| formula | space group | case | method | theoretical band gap [eV] | experimental value |
|---|---|---|---|---|---|
| orthorhombic CrMoC₂ | #25 | - | PBEsol | 0.0 | - |
| monoclinic Ti₂SiN₄ | #6 | - | r2SCAN | 0.0 | - |
| monoclinic VAg₂Cs₄PS₈ | #5 | - | HSE06 | 2.5 | - |
| hexagonal SnNi₃Te₄ | #194 | - | r²SCAN+rVV10 | 0.0 | - |
| trigonal BaGeTeO₆ | #149 | - | HSE06 | 5.0 | - |
| triclinic NaLi₄Sc₆Cr₃O₃₆C₁₀ | #2 | - | r2SCAN | 2.4 | - |
| tetragonal TaSc₂MgS₆ | #119 | spin-unpolarized | r²SCAN+rVV10 | 0.1 | - |
| Ag2GaIO6 | R3 | - | HSE06 | 1.7 | - |
| monoclinic Fe₁₄Mn₂CaO₂₄ | #12 | - | r²SCAN+U | 0.9 | - |
| monoclinic PtNiZnMgS₄ | #7 | - | r²SCAN+rVV10 | 0.9 | - |
| Cr2Ge3O10 | Cm | - | HSE06 | 1.4 | - |
| orthorhombic Zn₄Te₃Se | #31 | - | HSE06 | 2.2 | - |
| tetragonal Sn | #139 | spin-unpolarized | r2SCAN | 0.0 | Sn (Fd-3m): band gap 0 eV (at an unstated temperature) |
| cubic Co₂MnMo | #216 | - | r2SCAN | 0.0 | - |
| trigonal AlGaMnS₄ | #156 | - | HSE06 | 1.9 | - |
| orthorhombic Si₄C₂ON₂ | #62 | - | HSE06 | 4.2 | - |
| MnNbP2O6 | P1 | - | r²SCAN+U+rVV10 | 0.6 | - |
| hexagonal Ga₅C | #187 | - | r2SCAN | 0.0 | - |
| CuFeVO5 | C2/c | - | HSE06 | 2.9 | - |
| tetragonal CoCeB₄ | #139 | - | HSE06 | 0.0 | - |
| NaAg2Fe5S9 | P21 | - | HSE06 | 1.4 | - |
| tetragonal Ni₂AgN₄F₅ | #139 | - | HSE06 | 3.9 | - |
| tetragonal BeV₄C₄ | #87 | - | PBEsol | 0.0 | - |
| Mn3C6N8S3 | P-6 | - | r²SCAN+U+rVV10 | 1.7 | - |
| rhombohedral AlC₂N | #166 | - | HSE06 | 0.0 | - |
| orthorhombic AlGa₂InO₆ | #61 | - | r2SCAN | 2.8 | - |
| rhombohedral AlGa₂Zn₂As₃S₂ | #160 | - | HSE06 | 1.6 | - |
| Th10Hf5TiO32 | P2 | - | HSE06 | 5.1 | - |
| rock salt ScN | - | - | HSE06 | 0.9 | band gap 0.9 eV |
| Sr5V3O12F | P63/m | - | HSE06 | 5.8 | - |
| cubic Ga₃In₂Cu₃P₂S₆ | #217 | - | HSE06 | 1.9 | - |
| rhombohedral TiAl₂MgO₆ | #146 | - | r2SCAN | 4.0 | - |